Calculated properties

triclinic Zn3CdP8 [P1] by r²SCAN → volume 21 Å³ per atom
tetragonal HfPdCuSn2 [I-4m2] by PET-OMat-S (machine-learned potential) → volume 20 Å³ per atom
orthorhombic PdSe2 [Pbca], uniaxially strained by -2% along [100] by rev-vdW-DF2 → volume 20 Å³ per atom [observed: unstrained PdSe2 (Pbca): volume = 21.20 Å³/atom (diffraction)]
cubic MnIn12 [Im-3] by GGA-PBEsol → volume 24 Å³ per atom
tetragonal K2NbO3F [I4mm] by SevenNet-0 (machine-learned potential) → volume 16 Å³ per atom
orthorhombic MoGeSi [F222] by TM → volume 14 Å³ per atom
monoclinic Ba2AuIn3 [Cm], under an applied pressure of 4 GPa by GGA-PBEsol → volume 27 Å³ per atom
Sr2Ni2Ru2Si3Ge [C2], -1.5% biaxial strain in the (001) plane by GGA-PBEsol → volume 17 Å³ per atom